[MACE-MPA-0 (machine-learned potential)] L10 PdZn (P4/mmm), -1% [100] uniaxial strain: energy relative to the unstrained structure = 0.429 meV atom⁻¹, uniaxial stress σ (positive in tension) = -0.999 GPa
[MACE-MPA-0 (machine-learned potential)] intermetallic TaMo3 (Pm-3m): frequency of the lowest Γ-point optical mode (negative values denote imaginary frequencies) = 46.45 cm^-1
[r2SCAN meta-GGA] SnSiO4 (Cmmm), fixed SnGeO4 cell: frequency of the lowest Γ-point optical mode (negative values denote imaginary frequencies) = 172.4 cm^-1
[DFT-LDA] MgPbZn4S6 (R3m): ΔH_f = -0.86 eV atom⁻¹
[PBE+D3(BJ)] MgZnSi2O6 (R3): conduction-band effective mass = 0.37 m_0
[DFT (PBEsol)] NaLiMo2O4 (C2/m), +0.8% biaxial strain in the (100) plane: electronic density of states near the Fermi level (within about 0.2 eV) = 0.116 states/eV per atom, energy relative to the unstrained structure = 1.485 meV atom⁻¹, average of the two in-plane principal stresses (tension taken as positive) = 3.376 GPa
[revPBE] fcc Cu, biaxially strained by +1% in the (001) plane: ⟨v_F⟩ = 10.99 10⁵ m/s
[DFT (PBEsol)] TaNbSiGe (Pmm2): lattice parameter a = 3.206 Å, cell length b = 8.114 Å, unit cell dimension c = 4.953 Å, density = 9.655 g cm⁻³, average nearest-neighbour interatomic distance = 2.664 Å, shortest center-to-vertex distance in the Si coordination polyhedron = 2.645 Å
[CHGNet 0.3.0 (machine-learned potential)] FeNiO2 (C2/m) (remark: doubtful: it relaxed to a cell whose proportions differ from the given one's by over 8%): incompressibility = 94 GPa
[r2SCAN meta-GGA] tantalum niobium carbide TaNb5C6 (P-6m2), fixed TaNb5N6 cell: average nearest-neighbour interatomic distance = 2.229 Å, average C-site bond length (6 nearest neighbors) = 2.230 Å
[DFT (PBE)] omega-Ta: average volume per atom = 18.6 Å^3/atom; vs experiment: Ta (P-421m): volume = 18.41 Å³/atom (diffraction)
[DFT (PBE)] CsCl-type YZn: electronic density of states near the Fermi level (within about 0.2 eV) = 1.129 states/eV per atom, ⟨v_F⟩ = 3.041 10⁵ m/s, VRH shear modulus G = 33.20 GPa, Young's modulus (Voigt–Reuss–Hill average) = 84.26 GPa, elastic constant C11 = 90.28 GPa, elastic constant C12 = 45.99 GPa; vs experiment: C11 = 99.7 GPa (single crystal, single-crystal measurement), C12 = 46.5 GPa (single crystal, single-crystal measurement)
[PBE+D3(BJ)] kochkarite (PbBi4Te7) (P-3m1), +1.5% biaxial strain in the (0001) plane, other dimensions held (remark: doubtful: the gap is so narrow that the bands may be inverted): conduction-band effective mass = 0.11 m_0; vs experiment: PbBi4Te7 (P-3m1): electron mass = 0.29 m_e (strongly degenerate n-type, plasma edge reflectivity)
[PET-OMAD-S (machine-learned potential)] Ti10Ge5Si (Amm2), biaxially strained by +1% in the (100) plane: energy relative to the unstrained structure = 3.144 meV atom⁻¹, average of the two in-plane principal stresses (tension taken as positive) = 3.210 GPa
[DFT (PBE)] SiGe (P2_1/m): orientationally averaged effective hole mass (harmonic average) = 0.131 m_0
[r2SCAN+rVV10] SbBN2 (R32), at a pressure of 12 GPa: calculated bandgap energy = 0.00 eV
[PBE+U] strontium iron vanadium oxide Sr2FeVO6 (I4/m): lattice parameter a = 5.530 Å, unit cell dimension c = 7.861 Å
[HSE06@PBE] Al2PAs (R3m), (0001)-plane biaxial strain: +4.5%, cell clamped out of plane: calculated E_g (direct) = 2.227 eV
[DFT-LDA] intermetallic Mn2PtPd5 (P4/mmm): net spin moment = 1.05 μB/atom
[HSE06+D4] intermetallic K3Ag3Bi2 (P-6m2): calculated bandgap energy = 0.00 eV
[SevenNet-l3i5+D3(BJ) (machine-learned potential)] SbY3O6 (R3): average volume per atom = 14.8 Å^3/atom
[PW91] intermetallic ZrNbMn (Imma), +1.6% strain along [001], no Poisson relaxation: net spin moment = 0.11 μB/atom
[GFN1-xTB (tight binding)] In4P3As (Amm2), -1% [001] uniaxial strain: average volume per atom = 26.9 Å^3/atom
[MACE-MPA-0 (machine-learned potential)] intermetallic Nb3V3Sn2 (R32): VRH shear modulus G = 54.48 GPa, Young's modulus (Voigt–Reuss–Hill average) = 142.6 GPa, elastic constant C11 = 192.2 GPa, elastic constant C12 = 106.2 GPa, elastic constant C13 = 84.41 GPa, elastic constant C33 = 187.6 GPa